orthorhombic CoNi2Si6(100) surface (Immm), 7.5-Å-thick slab
functional: r²SCAN
remark: doubtful
electronic DOS in a window of about ±0.2 eV centered on the Fermi energy: 0.232 states/eV per atom

monoclinic ordered Ge0.25Si0.75O2 (C2), Al at the Si position (AlSi) (site 2 of 2), site fraction 1/6
functional: GGA-PBEsol
remark: doubtful
ΔE_sub: 2.60 eV

face-centered tetragonal indium(001) surface, 8.6-Å-thick slab
functional: GGA-PBE
workfunction: 3.97 eV
experiment: In (I4/mmm): work function = 4.1 eV (approximate)

monoclinic ordered MoSe1.25S0.75 (Cm), 2D form, 2L
functional: r2SCAN+rVV10
remark: doubtful
E_vac − E_CBM: 4.04 eV

orthorhombic lanthanum nickel carbide (Amm2), Si at the C position (SiC), site fraction 1/16
functional: GGA-PBE
electronic DOS in a window of about ±0.4 eV centered on the Fermi energy: 0.435 states/eV per atom

tetragonal Ag2InGaSe4(100) surface (I-4), 9.0-Å-thick slab
functional: HSE06@PBE
calculated smallest direct gap: 1.629 eV
experiment: bulk AgGa0.5In0.5Se2 (alloy, I-42d): band gap = 1.4 eV (optical transmission edge)

cubic IrPd3 (Pm-3m)
functional: GGA-PBE
electronic DOS in a window of about ±0.4 eV centered on the Fermi energy: 1.520 states/eV per atom
highest Gamma-point phonon wavenumber of the calculated cell: 218.6 1/cm
isotropically averaged Drude plasma energy: 7.511 eV
(ρλ)_avg over directions: 4.598 10⁻¹⁶ Ω m²
alloy formation energy referenced to the Fm-3m phases of palladium and iridium: 139.8 meV/atom
modulus of rigidity (Hill average): 82.97 GPa

hexagonal indium monosulfide (P63/mmc), 2D form, 2L
functional: PBE+D3(BJ)
E_vac − E_CBM: 4.70 eV

monoclinic ordered Ta0.5Nb0.5P2(010) surface (Cm), 4.9-Å-thick slab
functional: revTPSS
workfunction: 4.32 eV

monoclinic Sc5AlN6 (P2/m), Zr at the Sc position (ZrSc) (site 2 of 3), site fraction 1/10
functional: GGA-PBE
calculated electronic gap between occupied and empty levels: 0.000 eV

BaGa4Sn (P3m1)
functional: SevenNet-0 (machine-learned potential)
modulus of rigidity (Hill average): 5.05 GPa
VRH Young's modulus: 14.44 GPa
highest Gamma-point phonon wavenumber of the calculated cell: 133.5 1/cm
BaSn5–BaGa5 mixing energy (P6/mmm endmembers as reference): 16.16 meV/atom
Hill-averaged Poisson ratio: 0.429
polycrystalline longitudinal sound velocity: 2.623 km s⁻¹

TaW (Cmme), (010) surface, 11.5 Å film
functional: GGA-PBEsol
calculated electronic band gap: 0.00 eV